Cd2Hg4STe5 (P3m1) was studied in PBEsol, where its volume per atom equals 32.8 Å^3/atom.
gadolinium orthovanadate (P4/nbm) (ε_[110] = -3%, uniaxial) was studied in r²SCAN, where its volume per atom equals 11.9 Å^3/atom. When unstrained GdVO4 (I41/amd) is measured, the volume is 13.86 Å³/atom (293 K, diffraction).